We ran r²SCAN on cubic Ba3GeO [Pm-3m] and found that its volume is 31 Å³ per atom.

We ran r2SCANh on rhombohedral lead tellurite (PbTeO3) [R3m] and found that its formation energy is -1.1 eV per atom.

Experiment gives LaVO4 (P21/c) a volume of 13.90 Å³/atom (293 K, diffraction). We ran r²SCAN on tetragonal lanthanum vanadate [I41/amd] and found that its volume is 15 Å³ per atom.

When orthorhombic Si4OCl4 [Amm2] is calculated with r2SCAN+D4, the formation energy is -1.1 eV per atom.

We ran Boltzmann equation in r2SCAN+rVV10 on PtZrSe4 [P-3m1] (temperature: 300) and found that its mean lattice thermal conductivity at 300 K by the Boltzmann equation in r2SCAN is 19.18 W/(m K).

We ran r2SCAN+D4 on orthorhombic hafnium nitride chloride (HfNCl) [Pmmn] and found that its volume is 20 Å³ per atom.

We ran r2SCAN+rVV10 on KGeBrF2 [Cmcm] and found that its density is 3.83 g/cm³ and its cohesive energy is 3.73 eV/atom.

When orthorhombic WTaCsO6 [Ima2] is calculated with r²SCAN, the volume is 16 Å³ per atom.